{"formula": "Xe", "sg": "Im-3m, #229", "xc": "DD-RSH-CAM", "theoretical energy band gap [eV]": 10.32, "measured": "Xe (Fm-3m): optical gap = 8.37 eV (n=1 exciton in vacuum-ultraviolet absorption)"}
{"formula": "MnCo4Pt", "sg": "P2/m", "case": "+1.5% uniaxial strain along [100]", "xc": "DFT (PBEsol)", "theoretical energy band gap [eV]": 0.00}
{"formula": "SrCa2MoN4", "sg": "Pmn21, #31", "xc": "DFT-LDA", "theoretical energy band gap [eV]": 2.57}
{"formula": "GeBi4Se7", "sg": "P-3m1, #164", "xc": "TASK", "theoretical energy band gap [eV]": 1.16}
{"formula": "PbC2O4", "sg": "C2/c", "case": "+1.6% biaxial strain in the (010) plane, other dimensions held", "xc": "r²SCAN+rVV10", "theoretical energy band gap [eV]": 3.22}
{"formula": "Sc5BiSe4", "sg": "Immm", "case": "-0.5% biaxial strain in the (001) plane", "xc": "HSE06 hybrid DFT", "theoretical energy band gap [eV]": 0.00}
{"formula": "B3 MgSe", "xc": "PBEsol+D3(BJ)", "theoretical energy band gap [eV]": 2.66, "measured": "band gap = 4.05 eV (zinc blende, 300 K)"}
{"formula": "W2O3I2Br2", "sg": "P1, #1", "xc": "HSE06 hybrid DFT", "theoretical energy band gap [eV]": 0.00}
{"formula": "BaSrMgLaTe4", "sg": "P2/m, #10", "xc": "HISS", "theoretical energy band gap [eV]": 0.00}
{"formula": "BaFe4O7", "sg": "P63/m, #176", "xc": "HSE06 hybrid DFT", "remark": "not the ground state", "theoretical energy band gap [eV]": 2.49}
{"formula": "MgLiCuGeSTe3", "sg": "P1, #1", "xc": "DFT-LDA", "theoretical energy band gap [eV]": 0.53}
{"formula": "VPt2S6", "sg": "R-3", "case": "spins alternating (0001) planes", "xc": "HISS", "remark": "doubtful: the run may have ended in a false, metastable or unconverged electronic or spin state", "theoretical energy band gap [eV]": 0.00}
{"formula": "rhombohedral Bi", "sg": "R-3m, #166", "xc": "TASK", "theoretical energy band gap [eV]": 0.00, "measured": "smallest direct gap = 0.01 eV (semimetal, gap at L point, approximate)"}
{"formula": "Y3RhZn2", "sg": "P4/mmm", "xc": "PBEsol+DMFT", "theoretical energy band gap [eV]": 0.00}
{"formula": "Ca4Ti3O10", "sg": "I4/mmm, #139", "case": "pressure: 20 GPa", "xc": "PBEsol+U", "theoretical energy band gap [eV]": 2.43}
{"formula": "ZrSnSi2O8", "sg": "I-4, #82", "case": "+3% (001) biaxial strain, out-of-plane dimension fixed", "xc": "DFT-LDA", "theoretical energy band gap [eV]": 2.30}